First-principles data

Ta4CoP (P4/mcc)
functional: GGA-PBEsol
V/N: 15 Å³ per atom

YMnRuC2 (I-4m2), Ru-site Mo, sublattice concentration 1/5
functional: SOGGA
average DOS within approximately ±0.4 eV of the Fermi level: 0.643 states/eV per atom
spin polarization around the Fermi energy: -11.21 %
total spin moment per cell: 4.135 μB
largest atomic spin magnetic moment: 0.974 μB

LaYAl2 (P4/mmm), (110) surface, 5.2 Å film
functional: r²SCAN
computed E_g: 0.0 eV

antifluorite Mg2C, Mg-site Se, sublattice concentration 1/32
functional: evGW@r2SCAN
computed maximum gap around the Fermi energy: 0.762 eV
computed highest occupied to lowest unoccupied eigenvalue gap: 0.762 eV

Ta5Ga2C3 (R-3m), Cl substituting for C (site 2 of 2), 16.7% Cl
functional: r²SCAN
average DOS within approximately ±0.4 eV of the Fermi level: 0.343 states/eV per atom

CeCuOS (P4/nmm)
functional: r²SCAN
total magnetic moment per atom: 0.2 Bohr magnetons per atom

InAlSe2 (I4/mcm), Se-site Cl, sublattice concentration 1/16
functional: TM
average DOS within approximately ±0.4 eV of the Fermi level: 0.050 states/eV per atom

ScCuOS (100) (P4/nmm), 3.6 Å thick layer
functional: HSE
average nearest-neighbour interatomic distance: 2.103 Å
slab thickness d between the centres of the outermost atoms: 2.377 Å
closest atom–atom distance: 1.942 Å

CaAlSiH (P3m1)
functional: r²SCAN
V/N: 17 Å³ per atom

GaAl3As2Sb2 (P-4m2), neutral Al on the As site, 32-atom simulation cell, with respect to the elemental phases
functional: r2SCAN+SOC
remark: doubtful: it includes the strain energy of another functional's geometry
formation enthalpy: 3.6 eV

Ti6BSb2 (P-62m)
functional: GGA-PBEsol
ΔE_f: -0.6 eV per atom

Mn12Al23Tl (Amm2)
functional: HSE03
remark: not the ground state
average DOS within approximately ±0.4 eV of the Fermi level: 0.426 states/eV per atom
spin polarization around the Fermi energy: -23.87 %
largest atomic spin magnetic moment: 3.599 μB

Ca2GeS4 (Fddd)
functional: r²SCAN
CBM effective mass: 0.61 m₀

Hf2TaNbC4 (R-3m), neutral Hf vacancy, 32-atom supercell
functional: r2SCAN+D3(BJ)-ATM+SOC
average DOS within approximately ±0.4 eV of the Fermi level: 0.220 states/eV per atom

Zr3FeN (Cmcm), Co substituting for Fe, 1 in 6
functional: GGA-PBEsol
energy of substitution: -0.4 eV

Ge2Sb2SeTe4 (010) (Cm), 11.8 Å thick layer
functional: HSE
computed direct gap E_g,dir: 1.208 eV
measured: Ge2Sb2SeTe4 (alloy, R-3m): band gap = 0.59 eV (film, FTIR reflectance and ellipsometry)

Fe3Al2 (010) (Fdd2), 9.2 Å thick layer
functional: HSE
remark: doubtful
workfunction: 4.3 eV

TiCu2 (P6/mmm)
functional: GGA-PBEsol
average DOS within approximately ±0.4 eV of the Fermi level: 0.689 states/eV per atom

HfIr6Si4 (P-6m2), neutral Hf-on-Ir antisite (11-fold site), 33-atom cell
functional: r²SCAN
average DOS within approximately ±0.4 eV of the Fermi level: 0.342 states/eV per atom

SrIrRh2Ga4 (R-3m), neutral Sr vacancy, 32-atom supercell
functional: r²SCAN
average outward movement of the atoms coordinating the defect site: -0.106 Å
displacement d_max of the most displaced host atom: 0.128 Å

K2CdGeSe4 (I-42m)
functional: HSE
computed E_g: 2.8 eV

UBi2O6 (10-10) (P-3m1), 10.0 Å thick layer
functional: HISS
EA: 3.7 eV

La4InGa2 (10-11) (R-3m), 8.9 Å thick layer
functional: HSE
workfunction: 2.9 eV

Ti2FePtSb2 (I-42d), (110) surface, 6.4 Å film
functional: HSE
computed direct gap E_g,dir: 0.711 eV

Hf2ZrRhAu2Al3 (Amm2)
functional: MACE-MPA-0 (machine-learned potential)
arithmetic mean of the Voigt and Reuss shear moduli: 54.46 GPa
modulus of elasticity (Hill average): 144.8 GPa
polycrystalline Poisson's ratio ν (Hill average): 0.329
longitudinal sound speed in the polycrystalline material: 4.521 km s⁻¹
polycrystalline transverse sound velocity: 2.283 km s⁻¹
Debye temperature Θ_D from the average sound velocity: 290.2 K

Y2Au2Bi (P4/mbm)
functional: r2SCAN+rVV10
ΔE_f: -0.9 eV per atom

TaWS4 (Pmmn), sheet, 2 layers
functional: MS-PBEl
average DOS within approximately ±0.2 eV of the Fermi level: 0.380 states/eV per atom

Rh2B (010) (Pnma), 7.5 Å thick layer
functional: WC
remark: doubtful: it includes the strain energy of another functional's geometry
E_surf: 2.2 J/m^2

Au6CuSn12 (10-11) (R-3), 7.7 Å thick layer
functional: r2SCAN+rVV10
E_surf: 0.7 J/m^2

Li3AgO4 (Pmmm)
functional: r²SCAN
ΔE_f: -1.0 eV per atom

GaAlSe3 (C2/m), sheet, 1 layer
functional: PBEsol+D3(BJ)
remark: doubtful: it includes the strain energy of another functional's geometry
ΔE_f: -0.5 eV per atom

ScTiCu4Al2 (I41/amd)
functional: PBEsol+DMFT
computed E_g: 0.0 eV